DFT results

According to mBJ, ZrSnO4 (No. 5) (on the lattice of GeSnO4) (remark: doubtful) has a directional harmonic mean hole mass ⟨1/m_h*⟩⁻¹ of 4.103 m_0. At the DFT-LDA level, Ta2O5 (tantalum pentoxide) (No. 25) (+1.6% biaxial strain in the (001) plane, other dimensions held) shows a directional harmonic mean hole mass ⟨1/m_h*⟩⁻¹ of 1.832 m_0, an E(ε) − E(0) of 9.001 meV per atom and a mean in-plane normal stress in the tension-positive convention of 7.691 GPa. At the PET-OMat-S (machine-learned potential) level, Co2P (dicobalt phosphide) (No. 62) (+1.2% biaxial strain in the (100) plane) shows an E(ε) − E(0) of 2.817 meV per atom and a mean in-plane normal stress in the tension-positive convention of 3.360 GPa. At the DFT (r2SCAN) level, Al4SbAs3 (P-43m) shows a directional harmonic mean hole mass ⟨1/m_h*⟩⁻¹ of 0.226 m_0. According to DFT (PBEsol), HfSi3O8 (No. 21) (remark: doubtful) has an electron effective mass m* of 0.46 m_0. At the DFT (r2SCAN) level, In2BN3 (No. 156) shows an electron effective mass m* of 0.10 m_0. According to GW (G0W0@PBEsol), Sr2F3Cl (R3m) has a calculated E_g^dir of 8.986 eV. According to DFT (PBE), Pb2ZrTiO6 (PZT 50/50) (No. 99) has a calculated VBM–CBM gap of 1.85 eV. At the DFT (PBEsol) level, 1T-rhodium ditelluride (No. 164) (+2.4% biaxial strain in the (0001) plane, other dimensions held) shows a lowest Γ-point phonon frequency excluding acoustic modes (imaginary reported as negative) of 108.8 1/cm. At the DFT (PBE) level, Pb2CGe (No. 160) shows a mass per unit volume of 7.993 g/cm³, a mean distance to the closest neighbouring atom of 2.444 angstrom, a lattice parameter a of 4.116 angstrom, a unit-cell edge length c of 21.20 angstrom and an average distance from the Pb site to its first coordination shell of 2.426 angstrom. According to r2SCAN+rVV10, CuPdNiIn (No. 216) has a N(E) within ~0.2 eV of E_F of 0.521 states/eV per atom and a ⟨v_F⟩ of 6.153 10⁵ m/s. According to PBE0@PBE, GeO2 (germanium dioxide) (No. 15) has a calculated E_g^dir of 6.035 eV. In experiments on GeO2 (rutile, P42/mnm), the optical gap is 5.35 eV (direct-allowed transition). According to DFT (PBEsol), MgCdZnO3 (No. 8) (+1.5% biaxial strain in the (001) plane) (remark: doubtful) has a directional harmonic mean hole mass ⟨1/m_h*⟩⁻¹ of 0.608 m_0. According to MACE-MPA-0 (machine-learned potential), NaTi2CP (No. 99) (remark: without LO-TO splitting) has a highest Γ-point phonon frequency of 459 1/cm. At the DFT (PBE) level, RuNbO4 (No. 65) shows a net spin moment of 0.06 μ_B/atom. According to DFT (PBEsol), 18H-silicon carbide has a calculated VBM–CBM gap of 1.88 eV. Experiment gives SiC (2H, P63mc) a band gap of 3.2 eV. According to SevenNet-l3i5 (machine-learned potential), KLuIrO4 (No. 107) has a formation energy of -1.74 eV per atom. According to PBE+D3(BJ), V2S3Se (P3m1) has a formation energy of -0.91 eV per atom. At the DFT (PBE) level, tetragonal hafnium oxide (+0.5% uniaxial strain along [001]) shows a cell volume per atom of 11.3 A^3/atom. Experimentally, unstrained HfO2 (P21/c) has a volume of 11.53 Å³/atom (diffraction). According to r2SCAN+SOC, Sn3As4 (No. 215) has a G_Hill of 25.23 GPa, an aggregate Young's modulus Y (VRH) of 63.24 GPa, a second-order elastic constant C11 of 65.56 GPa, a second-order elastic constant C12 of 31.29 GPa and a second-order elastic constant C44 of 32.70 GPa. According to DFT (PBEsol), CaCo2ZrO6 (No. 155) has a calculated E_g^dir of 0.310 eV. At the HSE06@PBE level, MgAg2SiO4 (No. 82) shows a calculated E_g^dir of 2.682 eV. According to DFT-LDA, a sheet of HfZrS4 (+3% biaxial strain in its plane) has a calculated VBM–CBM gap of 1.43 eV. At the optB88-vdW level, NbZr3Si2Ge2 (No. 6) shows a formation energy of -0.63 eV per atom. At the PBE+U level, CsTl2VF6 (No. 148) shows a formation energy of -2.75 eV per atom. According to DFT (PBEsol), rutile copper(II) fluoride (No. 136) (+2.4% biaxial strain in the (001) plane) has a N(E) within ~0.2 eV of E_F of 0.348 states/eV per atom, a degree of spin polarisation around E_F of -99.00 %, a maximum local spin moment of 0.729 μ_B, an E(ε) − E(0) of 1.960 meV per atom and a mean in-plane normal stress in the tension-positive convention of 1.098 GPa. In experiments on unstrained CuF2 (monoclinic distorted rutile, P21/c), the ordered moment is 0.75 μB (for Cu, neutron powder diffraction). At the PET-OMAD-S (machine-learned potential) level, GeSc2Se2Te2 (No. 119) (+1% uniaxial strain along [100]) shows an E(ε) − E(0) of 1.041 meV per atom and an applied uniaxial stress (σ > 0 for tension) of 1.287 GPa. According to GFN1-xTB (tight binding), ordered Sn0.5Ge0.5 (No. 119) (at 2 GPa) has a cell volume per atom of 19.6 A^3/atom. At the DFT (PBEsol) level, Cd3PbS4 (Pm-3m) shows a formation energy of -0.50 eV per atom. According to MS2, ScMn2AlC (No. 123) (spins ferromagnetic) has a N(E) within ~0.4 eV of E_F of 0.562 states/eV per atom, a degree of spin polarisation around E_F of -12.57 % and a maximum local spin moment of 1.550 μ_B. At the DFT (PBE) level, Heusler Co2MnSb (No. 225) (remark: doubtful) shows a N(E) within ~0.2 eV of E_F of 0.419 states/eV per atom and a degree of spin polarisation around E_F of 4.42 %. According to MACE-MPA-0 (machine-learned potential), In5PAs2Sb2 (No. 8) has a G_Hill of 19.05 GPa and an aggregate Young's modulus Y (VRH) of 50.39 GPa.